Computed values

Calculations on VRh2 in Fmmm with HSE yield a calculated bandgap energy of 0.0 eV.
With r2SCAN+D3(BJ), we obtain for hexagonal close-packed barium a calculated bandgap energy of 0.0 eV. When Ba (Im-3m) is measured, the band gap is 0 eV (a metal, no gap).
With HSEsol, we obtain for the rhombohedral Zr2AlC(11-20) surface in R-3m, #166 (6.6 Å film) a calculated bandgap energy of 0.0 eV.
Calculations on tetragonal NiPdAuZn3 in I4/mmm, #139 with HISS yield a calculated bandgap energy of 0.0 eV.
With HISS, we obtain for trigonal H2P2ZrO6 in P-3, #147 a calculated bandgap energy of 7.2 eV.
With r2SCAN-L, we obtain for hexagonal Au3Cu in P63/mmc, #194 a calculated bandgap energy of 0.0 eV. In experiments on Au3Cu (ordered L1_2, Pm-3m), the band gap is 0 eV (metallic, no gap).
Calculations on tetragonal AuAsO4 in I-4, #82 with HSE yield a calculated bandgap energy of 3.8 eV.
Calculations on orthorhombic CuPSe in Pnma, #62 with r2SCAN+SOC yield a calculated bandgap energy of 0.0 eV.
Calculations on tetragonal RuRhPt2Al4 in P4mm, #99 with OFR2 yield a calculated bandgap energy of 0.0 eV.
With HSE, we obtain for monoclinic Sn4SeS3C4N4F4 in Pm, #6 a calculated bandgap energy of 3.4 eV.
Calculations on a (001) film of Ti4Nb2Mo (about 12 Å thick ({11-20} on the underlying hexagonal axes), with V for the outermost Nb) with HSE yield a calculated bandgap energy of 0.0 eV.
With HSE, we obtain for the cubic Cs2InCrI6(110) surface in Fm-3m, #225 (8.3 Å film) (remark: not the ground state) a calculated bandgap energy of 1.9 eV.
With GGA-PBEsol, we obtain for rhombohedral Ag2GaAl4 in R-3m, #166 a calculated bandgap energy of 0.0 eV.
Calculations on the orthorhombic MnRhP(010) surface in Pnma, #62 (7.2 Å film) with PBEsol+DMFT yield a calculated bandgap energy of 0.0 eV.
With r²SCAN, we obtain for the tetragonal BaFe2Si2(101) surface in I4/mmm, #139 (15.2 Å film) a calculated bandgap energy of 0.0 eV.
Calculations on the orthorhombic SrAg4Ge2(100) surface in Cmmm, #65 (6.6 Å film) with HSE yield a calculated bandgap energy of 0.0 eV.
With r²SCAN, we obtain for the monoclinic Pd8Cu2In(100) surface in C2/m, #12 (19.8 Å film) a calculated bandgap energy of 0.0 eV.
With HSE, we obtain for Mg3ZnBi2Sb2N8 in P1 a calculated bandgap energy of 1.5 eV.
Calculations on a (110) film of Ir2Co2NiAl5 (about 8 Å thick ({101} on the underlying tetragonal axes), with Pt for the outermost Al) with r²SCAN yield a calculated bandgap energy of 0.0 eV.
With HISS, we obtain for the (001) surface of SnS in P212121 (8.3 Å film) a calculated bandgap energy of 2.0 eV. In the lab, bulk SnS (Pnma) shows a band gap of 1.06 eV (single crystal, 300 K, indirect, XPS and IPES).
With HSE, we obtain for SrLaTeSe in R3m a calculated bandgap energy of 0.0 eV.
Calculations on tetragonal Sr2Pb2Sb2O in I4mm, #107 with r²SCAN yield a calculated bandgap energy of 0.5 eV.
With HSE, we obtain for the orthorhombic In3Al2PAs4(100) surface in Imm2, #44 (8.3 Å film) a calculated bandgap energy of 1.7 eV.
With HSE, we obtain for the tetragonal BeTl2SiTe4(100) surface in I-42m, #121 (8.3 Å film) a calculated bandgap energy of 1.0 eV.
With r2SCAN+D3(BJ), we obtain for the orthorhombic BaMg2O3(100) surface in Immm, #71 (3.5 Å film) a calculated bandgap energy of 2.9 eV.
Calculations on the monoclinic K2HSBr(010) surface in P21/m, #11 (7.2 Å film) with HSE yield a calculated bandgap energy of 3.9 eV.
Calculations on the monoclinic wolframite-type copper tungstate(010) surface (5.5 Å film) with r²SCAN (remark: not the ground state) yield a calculated bandgap energy of 0.6 eV. As measured, bulk CuWO4 (P-1) has a band gap of 2.25 eV.
Calculations on monoclinic SnGe2Si2 in C2/m, #12 with GGA-PBEsol (remark: doubtful: the gap is so narrow that the bands may be crossed or inverted) yield a calculated bandgap energy of 0.0 eV.
With r²SCAN, we obtain for the (0001) face of hexagonal triiron aluminide (Fe3Al) in P63/mmc, #194 (10.3 Å film) a calculated bandgap energy of 0.0 eV. As measured, bulk Fe3Al (Fm-3m) has a band gap of 0 eV (metallic, no gap).
With HISS+SOC, we obtain for monoclinic Mg2Cd3STe4 in Cm, #8 a calculated bandgap energy of 2.2 eV.
Calculations on the monoclinic Sc5S2(100) surface in C2/c, #15 (14.5 Å film) with HISS yield a calculated bandgap energy of 0.0 eV.
With r²SCAN, we obtain for orthorhombic MgHgZnS3 in Imm2, #44 a calculated bandgap energy of 1.7 eV.